DFT results

At the r2SCAN level, Y2Hf2Rh3 (space group R-3m) shows a formation energy of -0.85 eV atom⁻¹.
At the PET-OMat-S (machine-learned potential) level, InBiO4 (space group Cmcm) (remark: doubtful: the cell is unstable against strain in DFT) shows a bulk elastic modulus of 59 GPa.
According to HISS, WC-type MoC (+5.4% shear, axes [0001] and [11-20]) has a density of electronic states g(E) within roughly 0.2 eV on either side of the Fermi level of 0.144 states/eV per atom, a strain energy of 28.99 meV atom⁻¹ and a shear stress component of 17.00 GPa.
At the r2SCAN level, Ta2Fe3Co (space group R-3m) (spins up-up-down) shows a density of electronic states g(E) within roughly 0.2 eV on either side of the Fermi level of 0.832 states/eV per atom, a degree of spin polarisation around EF of 19.26 % and a largest on-site spin moment of 2.785 Bohr magnetons.
At the r²SCAN+D3(BJ)-ATM level, La2Cu2AlGa5 (space group Amm2) (uniaxial [001] strain of +1.2%) shows an average volume per atom of 19.0 Å3/atom.
According to rVV10, SrVMnP2 (space group I-4m2) (remark: doubtful) has a magnetic moment per atom of 0.30 Bohr magnetons per atom.
At the HSE06 level, LaSeCl (space group Pnma) shows an average volume per atom of 25.1 Å3/atom.
At the TASK level, RbKInSb (space group P-6m2) shows a density of electronic states g(E) within roughly 0.2 eV on either side of the Fermi level of 0.455 states/eV per atom.
According to HSE06, Al4BPAs4 (space group Imm2) (same cell size and shape as Ga4BPAs4) has a calculated bandgap energy of 1.37 eV.
According to PET-OMat-S (machine-learned potential), MgCd3Te4 (space group Pc) has a formation energy of -0.57 eV atom⁻¹.
At the PBEsol level, MnFeCoNi (space group R3m) (+4.5% biaxial strain parallel to (0001)) shows an average volume per atom of 11.1 Å3/atom.
According to HSE06+D3, O1-NiO2 (space group P-3m1) (uniaxial [0001] strain of -1.5%) has an average volume per atom of 10.0 Å3/atom.
According to LAK, Na2LiAg3C6 (space group R32) has a formation energy of 0.25 eV atom⁻¹.
At the r2SCAN level, full-Heusler MnCo2Ge (-1.6% biaxial strain parallel to (001)) shows a magnetic moment per atom of 1.25 Bohr magnetons per atom. When unstrained MnCo2Ge (Fm-3m) is measured, the saturation moment per atom is 1.232 μB.
According to HISS, Co4Au (space group I4/m) (ferromagnetic) has a density of electronic states g(E) within roughly 0.4 eV on either side of the Fermi level of 0.304 states/eV per atom, a degree of spin polarisation around EF of -36.93 % and a largest on-site spin moment of 1.950 Bohr magnetons.
At the optB88-vdW level, TiTaGe2Si2 (space group F222) shows an average volume per atom of 15.7 Å3/atom.
At the TASK level, BaScTi2O6 (space group P4/mmm) shows a density of electronic states g(E) within roughly 0.2 eV on either side of the Fermi level of 0.352 states/eV per atom, a degree of spin polarisation around EF of 60.71 % and a largest on-site spin moment of 0.345 Bohr magnetons.
According to r²SCAN+rVV10, C5As4 (space group R3c) (external pressure of 2 GPa) has a calculated bandgap energy of 0.00 eV.
At the PBEsol level, Nb2Fe3Ni (space group R-3m) (UUD spin structure) shows a density of electronic states g(E) within roughly 0.2 eV on either side of the Fermi level of 1.558 states/eV per atom, a degree of spin polarisation around EF of 4.11 %, a largest on-site spin moment of 0.908 Bohr magnetons and a relative energy ΔE (FM start = 0) of 78.70 meV per Fe atom.
At the vdW-DF-C09 level, α-V2O5 (space group Pmmn) shows a harmonic mean of the directional hole effective masses of 1.975 m_e.
According to BLYP, RuRhNiCu (space group Cmm2) has a calculated bandgap energy of 0.00 eV.
According to r2SCAN, RbCuFeTe2 (space group I-4m2) (remark: not the ground state; doubtful: the run may have ended in a false, metastable or unconverged electronic or spin state) has a density of electronic states g(E) within roughly 0.2 eV on either side of the Fermi level of 0.557 states/eV per atom, a degree of spin polarisation around EF of -98.56 % and a largest on-site spin moment of 3.323 Bohr magnetons.
According to HSE06, PbGe3Te4 (space group Pm) has a calculated bandgap energy of 0.80 eV.
According to PBEsol, Ca2TaCo4Si3 (space group P-4m2) has a lowest zone-centre optic mode frequency (negative when imaginary) of 80.96 1/cm.